Calculated properties

Mg3NiO4 in #221 was studied in hybrid DFT (HSE06), where its calculated least direct gap equals 5.49 eV, its density equals 4.42 g/cm³ and its energy above competing phases equals -5 meV/atom.
Within hybrid DFT (HSE06), TlTeI3 in P21/c is found to have a calculated least direct gap of 1.75 eV.
Within hybrid DFT (HSE06), Ba2HfS4 in #139 is found to have a calculated least direct gap of 1.78 eV.
MgFeGe2O6 in C2/c was studied in r2SCAN+U, where its calculated least direct gap equals 1.78 eV.
Within r2SCAN+rVV10, beta-gallium(II) selenide in #194 is found to have a calculated least direct gap of 1.43 eV. Experiment gives it a smallest direct gap of 1.97 eV (powder, diffuse reflectance).
alpha-tellurium(IV) oxide was studied in hybrid DFT (HSE06), where its calculated least direct gap equals 4.21 eV, its calculated band gap with spin-orbit coupling equals 4.06 eV, its density equals 5.75 g/cm³ and its energy above competing phases equals 17 meV/atom. Experiment gives it a smallest direct gap of 3.79 eV (alpha-TeO2 (paratellurite), powder, diffuse reflectance spectroscopy), a band gap of 3.58 eV (powder, 295 K, diffuse reflectance) and a density of 5990 kg/m³ (tetragonal 422).
F4Rb2V in #139 was studied in DFT (r2SCAN), where its calculated least direct gap equals 1.91 eV.
LiInSnO4 in Imma was studied in hybrid DFT (HSE06), where its calculated least direct gap equals 3.95 eV, its calculated band gap with spin-orbit coupling equals 3.93 eV, its density equals 5.69 g/cm³ and its energy above competing phases equals 18 meV/atom.
two-layer pseudowollastonite (monocalcium silicate) in #15 was studied in hybrid DFT (HSE06), where its calculated least direct gap equals 6.57 eV, its density equals 2.90 g/cm³ and its energy above competing phases equals 20 meV/atom. Experimentally, CaSiO3 (C2/c) has a density of 2.905 g/cm³ (α, pseudowollastonite).
BCu2GaSe4 in #82 was studied in hybrid DFT (HSE06), where its calculated least direct gap equals 2.12 eV, its density equals 5.57 g/cm³ and its energy above competing phases equals 9 meV/atom.
CdHg2Te3 in #44 was studied in hybrid DFT (HSE06), where its calculated least direct gap equals 0.47 eV.
AgPtO2 in P2/m was studied in hybrid DFT (HSE06), where its calculated least direct gap equals 2.18 eV and its density equals 10.29 g/cm³.
BaIn2O4 in Pnma was studied in hybrid DFT (HSE06), where its calculated least direct gap equals 3.55 eV. Measurements on BaIn2O4 (monoclinic, P21/c) find a band gap of 2.8 eV (powder, diffuse reflectance).
Ga2O5Si in #2 was studied in DFT (r2SCAN), where its calculated least direct gap equals 4.52 eV.
Within hybrid DFT (HSE06), O3SnZr in #148 is found to have a calculated least direct gap of 4.05 eV.
Within r2SCANh, MgHg2Te3 in Imm2 is found to have a calculated least direct gap of 1.05 eV, a calculated band gap with spin-orbit coupling of 0.80 eV, a density of 6.47 g/cm³ and an energy above competing phases of 11 meV/atom.
Cd2MgO3 in #36 was studied in hybrid DFT (HSE06), where its calculated least direct gap equals 2.26 eV, its calculated band gap with spin-orbit coupling equals 2.25 eV, its density equals 5.63 g/cm³ and its energy above competing phases equals 39 meV/atom.
Cl9K2Ta3 in #12 was studied in hybrid DFT (HSE06), where its calculated least direct gap equals 1.93 eV.
Within hybrid DFT (HSE06), Cd2Ge3O8 in #212 is found to have a calculated least direct gap of 3.65 eV.
Within HSEsol, RbO3 (rubidium ozonide) in #14 is found to have a calculated least direct gap of 3.26 eV, a calculated band gap with spin-orbit coupling of 3.22 eV, a density of 3.16 g/cm³ and an energy above competing phases of 43 meV/atom.
Within hybrid DFT (HSE06), AsGePZn in #24 is found to have a calculated least direct gap of 1.68 eV.
Within r2SCAN0, K2HfF6 (potassium fluorohafnate) in #15 is found to have a calculated least direct gap of 10.15 eV, a density of 4.85 g/cm³ and an energy above competing phases of -11 meV/atom. As measured, it has a density of 4.76 g/cm³.
sulvanite-type copper niobium sulfide in #215 was studied in hybrid DFT (HSE06), where its calculated least direct gap equals 3.16 eV, its calculated band gap with spin-orbit coupling equals 2.65 eV, its density equals 3.97 g/cm³ and its energy above competing phases equals -96 meV/atom.
GaLa3O6 in #36 was studied in hybrid DFT (HSE06), where its calculated least direct gap equals 5.65 eV.
Within hybrid DFT (HSE06), Cu3Se3Y in #148 is found to have a calculated least direct gap of 2.06 eV. Experiment gives Cu3Se3Y (trigonal, P-3) a band gap of 0.88 eV (thermal gap from conductivity).
Cu2GeHgS3Te in #8 was studied in hybrid DFT (HSE06), where its calculated least direct gap equals 0.91 eV, its density equals 5.84 g/cm³ and its energy above competing phases equals 61 meV/atom.
Dy2S2Te in #62 was studied in hybrid DFT (HSE06) (remark: 4f levels left out), where its calculated least direct gap equals 1.10 eV and its calculated band gap with spin-orbit coupling equals 0.91 eV.
Within r2SCAN+U, Gd2Ni2O5 in #9 is found to have a calculated least direct gap of 2.51 eV.
Within hybrid DFT (HSE06), SrLaNiRuO6 in Pc is found to have a calculated least direct gap of 2.67 eV.
Within hybrid DFT (HSE06), stannite-type CuInSe4Zn2 is found to have a calculated least direct gap of 1.44 eV, a density of 5.40 g/cm³ and an energy above competing phases of 4 meV/atom.
Within hybrid DFT (HSE06), Fe3Se4S2 in Pm is found to have a calculated least direct gap of 1.53 eV.
HfGeO4 in I41/a was studied in hybrid DFT (HSE06), where its calculated least direct gap equals 6.36 eV and its calculated band gap with spin-orbit coupling equals 6.20 eV.